Simulation summary

## Al1 Ga2 N3 [#186], +3.38% shear strain between [0001] and [11-20]
PBE0@PBE results
calculated E_gap: 4.45 eV
experiment: Al1 Ga2 N3 (alloy, P63mc): band gap = 4.09 eV (film, photoluminescence peak)

## tetragonal perovskite SrHfO3
r²SCAN results
formation energy per atom: -3.65 eV atom⁻¹
experiment: SrHfO3 (monoclinic): formation enthalpy = -1827 kJ/mol

## B3 Ga4 P7 [#8]
HSE06@PBE results
calculated minimum direct band gap: 1.479 eV

## Hg5 S1 Te4 [#8], on the lattice of Cd5STe4
PBEsol0 results
calculated minimum direct band gap: 0.596 eV

## rock-salt ZrC [Fm-3m]
GGA-PBE results
electronic DOS in a window of about ±0.2 eV centered on the Fermi energy: 0.153 states/eV per atom
mean Fermi speed: 5.581 10⁵ m/s
G_VRH: 165.1 GPa
Hill-averaged Young's modulus: 397.9 GPa
c11: 469.6 GPa
c12: 102.5 GPa
experiment: shear modulus = 172 GPa (single crystal, 298 K), Young's modulus = 388 GPa (cubic, NaCl-type), C11 = 472 GPa (single crystal, 298 K, carbon-deficient, ZrC0.89 to ZrC0.94), C12 = 98.7 GPa (cubic, single crystal, 298 K)

## Co5 Fe7 Ni2 [#10], +1% biaxial strain in the (001) plane
PET-OMat-S (machine-learned potential) results
average volume per atom: 11.6 A^3/atom

## Cl2 Mn1 [#12]
rev-vdW-DF2 results
density: 3.146 g/cm³
average nearest-neighbour interatomic distance: 2.522 angstrom
lattice constant a: 6.307 angstrom
lattice parameter b: 3.648 angstrom
lattice constant c: 5.774 angstrom
cell angle beta (conventional cell): 90.18 deg
experiment: Cl2 Mn1 (scacchite, R-3m): density = 2.98 g/cm³ (specific gravity)

## M'-YTaO4 [P2/c], +1.6% uniaxial strain along [100]
GGA-PBE results
remark: doubtful
me*: 1.81 m_e

## Au1 Sm1 Sn1 [#186]
MACE-MPA-0 (machine-learned potential) results
average volume per atom: 24.9 A^3/atom

## Al3PAs2 [P63mc]
PET-OMat-S+D3(BJ) (machine-learned potential) results
lowest Γ-point phonon frequency excluding acoustic modes (imaginary reported as negative): 45.15 cm-1

## Hf1 Ni1 Si4 [#13], on the lattice of TiNiSi4
r²SCAN results
electronic DOS in a window of about ±0.4 eV centered on the Fermi energy: 0.311 states/eV per atom

## Cd1 P4 [#92]
PBE+U results
calculated minimum direct band gap: 1.173 eV
experiment: Cd1 P4 (P21/c): band gap = 0.91 eV

## Co3 F8 Zn1 [#10]
GGA-PBE results
lattice constant a: 4.736 angstrom
lattice parameter b: 3.222 angstrom
lattice constant c: 9.472 angstrom
density: 4.529 g/cm³
average nearest-neighbour interatomic distance: 2.033 angstrom
cell angle beta (conventional cell): 90.04 deg

## As4 Ga5 P1 [#82]
GGA-PBE results
remark: doubtful: it includes the strain energy of another functional's geometry
formation energy per atom: -0.33 eV atom⁻¹

## Ge1 Hf3 O8 [#65]
r²SCAN results
hole effective mass (harmonic mean over directions): 2.026 m_e

## Al1 C2 Ta1 [#186]
PET-OMat-S (machine-learned potential) results
average volume per atom: 13.3 A^3/atom